{"compound": "MnTaN", "space_group": "P4/nmm", "system": "neutral point defect V_{N}, nitrogen-rich environment", "method": "r2SCAN", "formation energy [eV]": 2.37}
{"compound": "ZnUZr22O24N16", "space_group": "Pm", "method": "r2SCANh", "enthalpy of formation [eV/atom]": -2.84}
{"compound": "calcium indium sulfide", "space_group": "Cccm", "method": "HSE06", "calculated E_gap [eV]": 3.13, "measured": "CaIn2S4 (Fd-3m): optical gap 2.03 eV (powder, direct, hydrothermal microspheres, UV-Vis DRS Tauc plot)"}
{"compound": "Gd3SbO7", "space_group": "Cmcm", "method": "r2SCAN", "cell volume per atom [Å³ per atom]": 13.7}
{"compound": "Ba2Sr4La3W6N18", "space_group": "Immm", "method": "r2SCAN", "K_0 [GPa]": 146}
{"compound": "CuZn2GaTe4", "space_group": "Pc", "method": "HSE06 with spin-orbit coupling", "calculated E_gap [eV]": 1.31}
{"compound": "Ta35WN18", "space_group": "P1", "system": "(1 0 1) surface", "method": "r2SCAN", "surface energy per unit area [J/m^2]": 2.77}
{"compound": "TiSn6O8", "space_group": "F-43m", "system": "(110) surface", "method": "r2SCAN+rVV10", "surface energy per unit area [J/m^2]": 0.46}
{"compound": "cobalt metal", "space_group": "Fm-3m", "system": "non-spin-polarized", "method": "r2SCAN", "density [g/cm3]": 9.85, "E_coh per atom [eV/atom]": 4.23, "N(E_F) [per eV per atom]": 1.856, "measured": "Co (fcc, Fm-3m): density 8.8 g/cm³ (298 K), cohesive energy 440 kJ/mol, or 4.56 eV per atom (heat of atomization at 298 K)"}
{"compound": "Na2Zn2Al7P9", "space_group": "P3m1", "method": "HSE06", "calculated min. direct gap [eV]": 1.78}
{"compound": "SnTaO3", "space_group": "Fd-3m", "method": "r2SCAN", "density [g/cm3]": 7.85, "formation energy ΔE_cp relative to the most competing phases [meV/atom]": 160, "E_coh per atom [eV/atom]": 6.26, "N(E_F) [per eV per atom]": 0.16}
{"compound": "K2MgSn", "space_group": "Cmcm", "method": "r2SCAN", "cell volume per atom [Å³ per atom]": 37.4}
{"compound": "cubic perovskite BaRuO3", "space_group": "Pm-3m", "method": "r2SCAN", "max. atomic moment [Bohr magnetons]": 1.23, "J_s [T]": 0.39, "magnitude of the spin polarization at the Fermi level [%]": 59, "energy by which FM order is favored over the best competing order [meV per magnetic atom]": 24, "measured": "saturation moment per atom 0.16 μB (3C cubic perovskite)"}
{"compound": "NaSnP", "space_group": "Pnma", "method": "r2SCAN+rVV10", "density [g/cm3]": 3.85, "formation energy ΔE_cp relative to the most competing phases [meV/atom]": 114, "E_coh per atom [eV/atom]": 3.00}
{"compound": "Li11AgZr4Nb4Te8O48", "space_group": "P1", "method": "r2SCANh", "cell volume per atom [Å³ per atom]": 11.1}
{"compound": "Gd2ZrO5", "space_group": "Cmcm", "method": "r2SCAN, with HSE06's ε∞", "static k value": 12.9}
{"compound": "Mg3Al4As6S8Cl2", "space_group": "P-3m1", "method": "r2SCAN+rVV10", "K_0 [GPa]": 33}
{"compound": "BaRhCu", "space_group": "Imma", "method": "r2SCAN+rVV10", "average surface energy γ_avg of the Wulff particle [J/m^2]": 0.91, "area fraction of the dominant facet family in the Wulff shape [%]": 24, "flatness of the equilibrium crystal habit": 1.04, "equilibrium crystal shape (ECS) elongation": 1.04, "sphericity of the Wulff shape": 0.96, "5 nm particle formation energy [eV/atom]": 0.006}
{"compound": "CoNiSn", "space_group": "P63/mmc", "method": "r2SCAN", "enthalpy of formation [eV/atom]": 0.02}
{"compound": "Hf7Pt8Sn4Sb4", "space_group": "I-4m2", "method": "r2SCAN+rVV10", "calculated E_gap [eV]": 1.06}
{"compound": "molybdic anhydride", "space_group": "C2/c", "method": "r2SCAN", "cell volume per atom [Å³ per atom]": 14.9, "measured": "MoO3 (Pnma): volume 12.68 Å³/atom (diffraction)"}
{"compound": "WMo2O8", "space_group": "C2/m", "method": "r2SCAN+U+rVV10", "density [g/cm3]": 5.65, "formation energy ΔE_cp relative to the most competing phases [meV/atom]": 147}
{"compound": "Cu6SnWSe8", "space_group": "F-43m", "method": "r2SCAN+rVV10", "average surface energy γ_avg of the Wulff particle [J/m^2]": 0.44, "area fraction of the dominant facet family in the Wulff shape [%]": 100, "flatness of the equilibrium crystal habit": 1, "equilibrium crystal shape (ECS) elongation": 1, "sphericity of the Wulff shape": 0.90, "5 nm particle formation energy [eV/atom]": -0.269}
{"compound": "Fe2O3", "space_group": "Imm2", "system": "(110) surface", "method": "r2SCAN", "surface energy per unit area [J/m^2]": 0.87, "measured": "Fe2O3 (R-3c): mean surface energy 1.35 J/m² (300 K)"}
{"compound": "Gd3ZnO", "space_group": "Pm-3m", "system": "(110) surface", "method": "r2SCAN+rVV10", "surface energy per unit area [J/m^2]": 1.25}
{"compound": "rhombohedral lanthanum tungsten nitride", "system": "(01-12) surface", "method": "r2SCAN", "remark": "may be polar", "surface energy per unit area [J/m^2]": 1.70}
{"compound": "Sr2Al(PO4)(OH)4", "space_group": "I-4", "method": "HSE06", "calculated E_gap [eV]": 6.84}
{"compound": "Ba3Cu2Sc2O5Se2", "space_group": "I4/mmm", "method": "r2SCAN", "net magnetization [μB per atom]": 0.00}
{"compound": "V5Mn2Ru", "space_group": "P4/mmm", "system": "(1 0 2) surface", "method": "r2SCAN", "surface energy per unit area [J/m^2]": 2.86}
{"compound": "strontium metasilicate", "space_group": "P212121", "method": "r2SCAN+rVV10", "density [g/cm3]": 3.89, "formation energy ΔE_cp relative to the most competing phases [meV/atom]": 39, "E_coh per atom [eV/atom]": 6.34, "measured": "SrSiO3 (monoclinic, C2/c): density 3.65 g/cm³"}
{"compound": "Ti2NbO6", "space_group": "P42/mnm", "method": "r2SCAN+U", "net magnetization [μB per atom]": 0.11}
{"compound": "CrB2", "space_group": "Pmmn", "method": "r2SCAN", "density [g/cm3]": 5.04, "formation energy ΔE_cp relative to the most competing phases [meV/atom]": 131, "E_coh per atom [eV/atom]": 5.51, "N(E_F) [per eV per atom]": 0.23, "measured": "CrB2 (P6/mmm): density 5.22 g/cm³ (pycnometry)"}